* 2H-silicon, pressurized to 8 GPa: DFT (PBE) volume 19 Å³/atom; vs experimental value: Si (Fd-3m) at ambient pressure: volume = 20.02 Å³/atom (diffraction)
* aluminum (Al) [Fm-3m]: r2SCAN meta-GGA volume 16 Å³/atom; vs experimental value: volume = 16.60 Å³/atom (diffraction)
* BeHg₃S₄ [P-43m]: DFT (PBE) electron band mass 0.09 m_e
* Cu3Au-type HfRh₃, (001) plane strained biaxially by -3.6%, remaining dimensions unchanged: DFT (PBEsol) ρ(300 K) 8 μΩ-cm
* GeSi₃ [P-4m2]: PET-MAD-S 1.6 (machine-learned potential) volume 21 Å³/atom
* Ca₃PbSe₄ [Pm-3m]: vdW-DF-C09 (remark: doubtful) mixing enthalpy with respect to Fm-3m CaSe and Fm-3m PbSe 13.15 meV/atom
* RuIrSi₂ [P4/mmm]: DFT-LDA DOS within ~0.2 eV of E_F 0.650 states/eV per atom, average band velocity magnitude at E_F 3.486 10⁵ m/s
* La₂AsP [P4/mmm]: PET-OMAD-S (machine-learned potential) transverse acoustic velocity v_T in polycrystalline form 1.687 km/s, Debye temperature from elastic constants 187.2 K
* Ti₃NbC₄ [Pm-3m]: PET-OMAD-S (machine-learned potential) incompressibility 250 GPa
* LuAsO₃ [R-3c]: r2SCAN meta-GGA density 7.150 g/cm³, average nearest-neighbor distance 2.003 Å, lattice parameter along the a axis 5.640 Å, cell parameter along the c axis 15.07 Å, mean bond length between the As site and its 3 nearest neighbours 1.946 Å
* SrRh₂P₂ [I4/mmm]: vdW-DF-cx volume 18 Å³/atom
* LiISe₃ [P6₃]: PBE0 calculated band-gap energy 2.9 eV
* KBa [Pm-3m]: PET-OMAD-S (machine-learned potential) highest phonon frequency at q = 0 for the cell used in the calculation 91.88 cm^-1, mixing energy relative to K and Ba in the Im-3m structure 113.3 meV/atom
* CsCl-type ScRu, -1% biaxial strain parallel to (001): PBEsol+SOC DOS within ~0.2 eV of E_F 0.893 states/eV per atom, average band velocity magnitude at E_F 5.245 10⁵ m/s
* silicon carbide (SiC) [P3m1], +1.5% biaxial strain parallel to (0001): PBE0@PBE calculated band-gap energy 2.2 eV; vs experimental value: unstrained SiC (4H, P63mc): band gap = 3.26 eV (indirect)
* rocksalt rubidium iodide [Fm-3m]: DFT-LDA volume 45 Å³/atom; vs experimental value: volume = 49.21 Å³/atom (diffraction)
* Li3Au [Fm-3m], -3% uniaxial strain along [001]: DFT (PBE) volume 15 Å³/atom; vs experimental value: unstrained Li3Au (Fm-3m): volume = 15.64 Å³/atom (diffraction)
* cubic cadmium telluride, +1.5% biaxial strain parallel to (001): PW91 hole effective mass (harmonic mean over directions) 0.135 m_e; vs experimental value: unstrained CdTe (F-43m): hole mass = 0.63 m_e
* TaMo₂ [P-3m1]: r2SCAN meta-GGA DOS within ~0.2 eV of E_F 0.481 states/eV per atom, average band velocity magnitude at E_F 7.355 10⁵ m/s, G_Hill 100.4 GPa, modulus of elasticity (Hill average) 265.7 GPa, elastic stiffness coefficient c11 385.6 GPa, elastic stiffness coefficient c12 173.7 GPa
* sodium hexafluoroantimonate (NaSbF₆) [Fm-3m]: TPSS (remark: doubtful) hole effective mass (harmonic mean over directions) 5.535 m_e
* HfNbC₂ [P4/mmm]: DFT (PBE) DOS within ~0.2 eV of E_F 0.308 states/eV per atom, average band velocity magnitude at E_F 6.900 10⁵ m/s
* Pt₂CuAg [P4/mmm]: MACE-MPA-0 (machine-learned potential) (remark: without LO-TO splitting) top zone-centre optical mode 181 cm^-1
* rhombohedral LaAlO3 [R-3c], at 3 GPa: HSE06@PBE calculated E_g^dir 5.726 eV; vs experimental value: LaAlO3 (perovskite, R-3c) at ambient pressure: band gap = 5.6 eV
* CsCl-type ruthenium aluminide: DFT-LDA volume 13 Å³/atom; vs experimental value: volume = 13.39 Å³/atom (diffraction)